crystal & space group & case & method & remark & result & expt. \\
\hline
U$_6$Co & I4/mcm & - & DFT (r2SCAN) & the magnetic order is undecided & magnetization M 0.24 Bohr magnetons per atom & - \\
Ba$_3$Y$_2$O$_6$ & Cmce & - & DFT (r2SCAN) & - & area-averaged γ of the equilibrium crystal shape (ECS) 0.69 J/m²; Wulff area ratio A$_{hkl}$/A$_{total}$ for the dominant form 65 %; degree of flatness of the equilibrium particle shape 1.05; elongation of the Wulff shape 1.01; degree of sphericity of the equilibrium crystal habit 0.87; energy of formation of a 5 nm nanocrystal -3.129 eV atom⁻¹ & - \\
CuMo4O12 & P-1 & - & r2SCAN+U & - & enthalpy of formation -1.77 eV atom⁻¹ & - \\
Cu$_2$HgGeTe$_4$ & P2$_1$/m & - & r2SCAN+rVV10 & - & enthalpy of formation -0.07 eV atom⁻¹ & - \\
Mg$_2$AlGeAs$_3$Te & P2$_1$ & - & hybrid DFT (HSE06) & - & enthalpy of formation -0.51 eV atom⁻¹ & - \\
ordered TlMg$_6$Cd$_2$In$_{0.5}$Al$_{0.5}$Se$_9$ & Pm & - & DFT (r2SCAN) & - & ε$_{elec}$ from r2SCAN 5.29 & - \\
AgCuReCl$_6$ & R3 & - & r2SCAN+rVV10 & - & largest atom-resolved magnetic moment 1.70 μ_B; spontaneous magnetization 0.00 T; E(lowest non-FM order) − E(FM) -16 meV per magnetic atom & - \\
ordered Mg$_{0.25}$Zn$_{0.75}$Te$_{0.25}$S$_{0.75}$ & R3m & - & r2SCANh & - & theoretical minimum vertical gap between the valence and conduction bands 1.50 eV; theoretical SOC-corrected band gap 1.20 eV; crystallographic density D$_x$ 4.09 g/cm^3; decomposition energy ΔE$_d$ (compound minus competing phases) 75 meV atom⁻¹ & - \\
La6TaO12 & R-3 & - & DFT (r2SCAN) & - & magnetization M 0.05 Bohr magnetons per atom & - \\
WReO$_6$ & P6/mmm & - & DFT (r2SCAN) & the magnetic order is undecided & largest atom-resolved magnetic moment 0.14 μ_B; spontaneous magnetization 0.03 T; absolute value of the spin polarization at E$_F$ 62 %; E(lowest non-FM order) − E(FM) 0.0 meV per magnetic atom & - \\
MnGa$_3$Nb$_{11}$WO$_{36}$ & P1 & - & DFT (r2SCAN) & - & atomic volume 11.8 Å3/atom & - \\
indium tellurate & P321 & (10-11) surface & r2SCAN+rVV10 & may be polar & surface energy γ 1.47 J/m² & - \\
ordered MgSe$_{0.75}$S$_{0.25}$ & Pm-3m & - & r2SCAN+rVV10 & - & crystallographic density D$_x$ 3.88 g/cm^3; decomposition energy ΔE$_d$ (compound minus competing phases) 16 meV atom⁻¹; E$_{coh}$ 3.82 eV atom⁻¹ & - \\
SrY$_3$Zn$_2$Si$_2$Sb$_2$ & R-3m & (10-17) surface & DFT (r2SCAN) & - & surface energy γ 0.85 J/m² & - \\
Na$_2$(BH$_4$)Cl & I4$_1$/a & - & G0W0@r2SCAN & - & bandgap calculated with G0W0 9.59 eV & - \\
CsTlTe2 & I4/mcm & - & hybrid DFT (HSE06) & - & theoretical band gap E$_g$ 0.93 eV & - \\
GaTa52Se27 & P1 & - & r2SCAN+D4 & - & shear modulus 27 GPa; E-modulus 72 GPa & - \\
CaLa2Al3O9 & P-3c1 & - & DFT (r2SCAN) & - & enthalpy of formation -3.36 eV atom⁻¹ & - \\
ordered NaBa$_{1.5}$Sr$_{1.5}$CaB$_3$N$_6$ & R-3m & - & hybrid DFT (HSE06) & - & theoretical band gap E$_g$ 3.16 eV & - \\
PdAl$_3$ & P6$_3$/mmc & (10-12) surface & DFT-PBEsol & perhaps lowered by a distortion & surface energy γ 0.77 J/m² & - \\
α-zinc orthovanadate & - & - & GW (G0W0@r2SCAN) & - & theoretical band gap E$_g$ 4.70 eV & band gap 2.96 eV (powder, UV-vis absorption edge with integrating sphere) \\
tungsten sulfoselenide & R3m & - & DFT (r2SCAN) & - & magnetization M 0.00 Bohr magnetons per atom & - \\
Zr$_2$Ru$_9$AlC$_3$ & Pmmm & - & DFT (r2SCAN) & - & shear modulus 163 GPa; E-modulus 409 GPa & - \\
Ba7LaMnNb15O48 & P1 & neutral O vacancy, O-rich & DFT (r2SCAN) & - & ΔE$_f$ 2.87 eV & - \\
CoScTe & F-43m & (110) surface, without spin polarization & DFT (r2SCAN) & - & ionization potential 3.56 eV & - \\
Ag$_2$HgGeTe$_3$S & Cm & (010) surface & RPBE & relaxed again to an a axis 9% longer than its try's & RPBE ΔE$_{ads}$(*H) 0.56 eV & - \\
Li$_3$Cu$_2$Al$_5$S$_{10}$ & I-42d & - & r2SCAN, averaged at 300 K, over all directions & - & mean hole effective mass m$_h$* 6.04 mₑ & - \\
Ca$_{17}$AgMo$_5$TcO$_{36}$ & P1 & - & DFT (r2SCAN) & - & enthalpy of formation -2.79 eV atom⁻¹ & - \\
SrLaAlTiO$_6$ & P4mm & (110) surface & DFT (r2SCAN) & may be polar & surface energy γ 4.08 J/m² & - \\
Rb2Mg2W3O12 & P213 & - & hybrid DFT (HSE06) & - & theoretical minimum vertical gap between the valence and conduction bands 6.07 eV; theoretical SOC-corrected band gap 6.04 eV & - \\
ThPaSe$_4$ & P2/m & (001) surface & r2SCAN+D4 & - & ionization potential 5.06 eV & - \\
RuZn3 & I4/mmm & - & DFT (r2SCAN) & - & largest atom-resolved magnetic moment 0.50 μ_B; spontaneous magnetization 0.10 T; absolute value of the spin polarization at E$_F$ 3 %; E(lowest non-FM order) − E(FM) 12.5 meV per magnetic atom & - \\